Simulation summary

formula	space group	system	method	remark	result	experimental value
perovskite KMgF₃	Pm3̄m	+3% uniaxial deformation along [110]	PBEsol	-	theoretical Eg (direct) 7.246 eV	-
MgCo6P4	P-6m2	-1% uniaxial strain along [0001]	PBEsol	-	V/N 11.0 A^3/atom	unstrained MgCo6P4 (P-6m2): volume = 11.62 Å³/atom (diffraction)
CdCoSeTe	Cm	-	PBE	doubtful: it includes the strain energy of another functional's geometry	enthalpy of formation -0.16 eV/atom	-
RuCo₂Ni₂Si₁₀	R3̄m	(0001) in-plane biaxial strain of +2%, no out-of-plane cell relaxation	PBE	-	D(E) averaged from about 0.4 eV below to about 0.4 eV above EF 0.294 states/eV per atom	-
CdZn₃S₃Se	Cm	biaxial ε∥ = -0.8%, (001) plane	PBE	-	static relative permittivity 9.7	-
HfZrTi₂O₈	Cmm2	ε = +1% along [100], all other strain components zero	AM05	-	directionally averaged hole effective mass (harmonic mean) 2.295 m_0	-
NbMnCoTl	F4̄3m	-	PBE	not the ground state	theoretical bandgap 0.00 eV	-
Sb	Pm3̄m	-	PW91+SOC	-	mean Fermi velocity ⟨vF⟩ 15.14 10⁵ m/s	-
LiAl₃	I4/mmm	-	MACE-MPA-0 (machine-learned potential)	-	V/N 16.3 A^3/atom	-
L12 ZrIr3	Pm-3m	+0.5% biaxial strain in the (001) plane	MACE-MPA-0 (machine-learned potential)	without LO-TO splitting	highest optical phonon frequency at Γ 189 cm⁻¹	-
RhCo	R-3m	-	PBEsol	-	V/N 12.3 A^3/atom	-
ScAlN₂	P3m1	-	PBEsol	-	enthalpy of formation -1.51 eV/atom	-
MoReSe₄	P6̄m2	-	PBE	doubtful: it includes the strain energy of another functional's geometry	enthalpy of formation -0.36 eV/atom	-
Cd₅S₂Se₂Te	I4̄m2	-1.5% uniaxial deformation along [001]	PET-OMat-S (machine-learned potential)	-	wavenumber of the lowest-lying optical phonon at the Brillouin zone centre (negative if imaginary) 31.39 cm⁻¹	-
Fe₂AsI	-	freestanding sheet, uniaxial strain of +0.5% in the sheet plane, transverse to the shortest primitive vector	PBE	doubtful	work function φ 5.16 eV	-
AlB₇N₈	Imm2	at p = 2 GPa	LDA	-	theoretical bandgap 2.87 eV	-
TaMo3N4	R-3m	-	LDA	-	enthalpy of formation -0.91 eV/atom	-
HfTa₂NbN₄	Cmmm	-	PBEsol	-	theoretical bandgap 0.00 eV	-
MgZrS₃	P1	-	mBJ	-	electron effective mass 0.78 m_0	-
ZnCdB₄H₁₆	Cmm2	-	PBEsol	-	V/N 8.4 A^3/atom	-
LaY₅O₉	Cm	biaxial ε∥ = +0.8%, (001) plane	PBE	-	V/N 14.6 A^3/atom	-
Ca₅As₃H	P6₃/mcm	biaxial ε∥ = -2%, (0001) plane	GLLB-SC	-	electron effective mass 0.87 m_0	-
Li₂TaNbO₆	R3̄	+3% uniaxial deformation along [0001]	PBE	-	V/N 11.0 A^3/atom	-
CdSnO3	C2/m	-2.4% biaxial strain in the (100) plane	PBEsol	-	strain energy per atom 8.453 meV per atom; average in-plane stress (tensile positive) -4.024 GPa	-